- plumbous oxide, 2D form, under an in-plane biaxial strain of +2%: HSE06@PBE CBM depth below vacuum 1.96 eV
- FeLi₂O₃ (space group C2/m), biaxially strained by -2% in the (001) plane: DFT (PBEsol) magnetic moment per atom 0.33 Bohr magnetons per atom
- hcp Y (space group P63/mmc): revPBE DOS near EF (about ±0.2 eV) 1.991 states/eV per atom, avg. Fermi velocity vF 2.755 10⁵ m/s
- SnBi2Te4 (space group I-4m2): DFT (PBE) ΔHf -0.11 eV/atom; vs expt.: SnBi2Te4 (R-3m): formation enthalpy -170.5 kJ/mol (298 K, EMF)
- karrooite (magnesium dititanate) (space group Cmcm): DFT (PBE) average volume per atom 11.7 Å³/atom; vs expt.: volume 11.37 Å³/atom (diffraction)
- Pt₆NbSi₆ (space group P6/mmm), at 10 gigapascals: CHGNet 0.3.0 (machine-learned potential) average volume per atom 14.8 Å³/atom
- SnSi3Ge4 (space group P-4m2), +0.8% uniaxial strain along [001]: DFT (PBE) (remark: doubtful: the gap is so narrow that the bands may be inverted) hole effective mass (harmonic mean over directions) 0.065 m₀
- V2NbMoO8 (space group Cmmm), +2% biaxial strain in the (100) plane: PET-OMat-S (machine-learned potential) (remark: doubtful: it relaxed to a cell whose proportions differ from the given one's by over 8%) total energy per atom referenced to zero strain 3.647 meV atom⁻¹, ⟨σ∥⟩ (tension positive) 8.600 GPa
- β-bismuth(I) iodide, (001)-plane biaxial strain: +4.5%, cell clamped out of plane: revPBE+D3 calculated lowest direct band-gap energy E_dir 0.552 eV; vs expt.: BiI (C2/m): band gap 0.14 eV (ARPES on cleaved)
- SnCoLa₂O₆ (space group Fm3̄m), at 2.5 gigapascals: DFT (PBE) magnetic moment per atom 0.01 Bohr magnetons per atom
- Ba2FeVO6 (space group P4/mmm): r2SCAN meta-GGA magnetic moment per atom 0.46 Bohr magnetons per atom
- MoW₂Ge₃Si₃ (space group I4mm): PET-MAD-S 1.6 (machine-learned potential) lowest zone-centre optic mode frequency (negative when imaginary) 97.86 1/cm
- Ga₂InScO₆ (space group Cm): DFT (PBE) (remark: doubtful: it includes the strain energy of another functional's geometry) ΔHf -2.06 eV/atom
- Mo₄SSe₃Te₄ (space group Pm): r2SCAN+rVV10 shortest bond length from Se to its first coordination sphere 2.542 Å, distance from Se to its farthest first-shell neighbor 2.564 Å
- Sn₂BiKO₆ (space group Fm3̄m): r2SCAN meta-GGA mass per unit volume 7.303 g/cm3, mean nearest-neighbour distance 2.189 Å, cell parameter a 8.087 Å, average distance from the Sn site to its 6 nearest neighbors 2.022 Å
- Ti₂ZrHfSi₄ (space group Pmmm): DFT (PBEsol) average volume per atom 15.8 Å³/atom
- Nb₂Sc₂CN₃ (space group R3̄m): PET-MAD-S 1.6 (machine-learned potential) (remark: without LO-TO splitting) highest-frequency Γ mode without LO–TO splitting 676 1/cm
- SnTaS₂Se₂ (space group P3m1): optB88-vdW DOS near EF (about ±0.2 eV) 0.394 states/eV per atom
- RhMo (space group R3̄m): PET-OMAD-S (machine-learned potential) (remark: without LO-TO splitting) highest-frequency Γ mode without LO–TO splitting 184 1/cm
- Sn₂NiAu (space group P6̄m2), (0001)-plane biaxial strain: -3.6%, cell clamped out of plane: MACE-MPA-0 (machine-learned potential) total energy per atom referenced to zero strain 35.09 meV atom⁻¹, ⟨σ∥⟩ (tension positive) -8.378 GPa
- AlRuLa₂O₆ (space group P4/mmm), at 4.5 gigapascals: DFT (PBEsol) magnetic moment per atom 0.01 Bohr magnetons per atom
- potassium metatantalate (space group Pm3̄m): HSE06@PBE calculated bandgap 3.96 eV; vs expt.: band gap 3.6 eV (perovskite)
- MgSn2O3, sheet, +1% uniaxial strain along a shortest lattice vector: DFT-LDA total energy per atom referenced to zero strain 0.776 meV atom⁻¹, 2D uniaxial stress σ (positive in tension) 0.842 N/m
- Sn₂Ge₃SiN₈ (space group Cm): DFT (PBE) CBM effective mass 0.18 m₀